1T-vanadium diselenide (P-3m1), under uniaxial strain of +2% in the [0001] direction, other dimensions fixed by PBEsol+DMFT → theoretical band gap 0.00 eV
tetragonal NbRu5Si4 (P4/mmm) by HSE → theoretical band gap 0.00 eV
cubic In4Sn4Bi3Sb (P-43m) by HSE → theoretical band gap 0.00 eV
cubic Cs2SiCl6 (Fm-3m) by WC → theoretical band gap 3.33 eV
triclinic MgCu2SiS2TeSe (P1) by WC → theoretical band gap 1.01 eV
rhombohedral Ga3AlP4 (R3m), -0.8% strain applied along the [0001] axis by HSE → theoretical band gap 2.19 eV
Cu3Ir4Sn2 (P-3m1), on the lattice of Cu3Ir4Ge2 by HISS → theoretical band gap 0.00 eV
Sr2Ag2Se3 (C2/m) by HSE → theoretical band gap 1.77 eV
rhombohedral BiAsSeTe2 (R-3m) by rVV10 → theoretical band gap 0.00 eV
tetragonal TiNbRu2 (P4/mmm), shear strain of +3.6% between the [100] and [001] directions by HSE12 → theoretical band gap 0.00 eV
hexagonal NaLiO2 (P-6m2) by CAM-B3LYP → theoretical band gap 7.20 eV
In4NPAs2 (I-4) by r2SCAN+D4 → theoretical band gap 0.00 eV
tetragonal Sr2MgO2ClBr (I4mm) by GGA-PBEsol → theoretical band gap 3.89 eV
tetragonal zinc aluminum selenide (P-42m) by r2SCAN+D3(BJ) → theoretical band gap 2.66 eV; vs measured: ZnAl2Se4 (phase not stated): band gap 3.68 eV (single crystal, 10 K, direct, A exciton series limit, E||c, excitonic reflection spectra)
hexagonal strontium telluride (P6_3/mmc), +1.2% strain applied along the [11-20] axis by revPBE0 → theoretical band gap 3.31 eV; vs measured: unstrained SrTe (Fm-3m): smallest direct gap 3.6 eV (optical spectroscopy)
monoclinic PbTi2O5 (C2) by GGA-PBEsol → theoretical band gap 2.27 eV